Computed values

YFe2Ga2C in No. 123 / PET-OMat-S (machine-learned potential) / volume: 13.7 Å³ per atom
SbPO5 in No. 129 / r2SCAN / volume: 11.4 Å³ per atom [experimental value: SbPO5 (C2/c): volume = 12.35 Å³/atom (diffraction)]
Ga2AlAs3 in P3m1, at 2 GPa / r2SCAN / volume: 22.2 Å³ per atom
Rb2CaCd2O4 in No. 12 / LDA / volume: 17.4 Å³ per atom
In2AlBN4 in No. 38 / PET-OMAD-S (machine-learned potential) / volume: 11.4 Å³ per atom
BaSiF6 in No. 166 / HSE06 / volume: 13.3 Å³ per atom [experimental value: volume = 13.08 Å³/atom (diffraction)]
Sn2CSi in C2 / PBEsol / volume: 19.9 Å³ per atom
ZnSbP in No. 1 / SG4 / volume: 21.7 Å³ per atom
GaPO4 in I-4 / WC / volume: 14.1 Å³ per atom [experimental value: GaPO4 (P3121): volume = 12.74 Å³/atom (293 K, diffraction)]
KGaO2 in No. 194 / PBEsol / volume: 12.1 Å³ per atom [experimental value: KGaO2 (Pbca): volume = 15.07 Å³/atom (diffraction)]
Al2S2Se in No. 109 / PET-OMat-S (machine-learned potential) / volume: 25.1 Å³ per atom
InGa5Sb6 in P3m1, -1% biaxial strain in the (10-10) plane / PET-OMat-S (machine-learned potential) / volume: 30.7 Å³ per atom
argutite (GeO2) / PET-OMAD-S (machine-learned potential) / volume: 9.4 Å³ per atom [experimental value: volume = 9.23 Å³/atom (diffraction)]
ordered CaGaAlSe1.5S2.5 in No. 1 / r2SCAN / volume: 24.0 Å³ per atom
SrMgRh2N2 in P4/mmm / HSE12s / volume: 16.2 Å³ per atom
K3GeSe3 in No. 12 / WC / volume: 30.7 Å³ per atom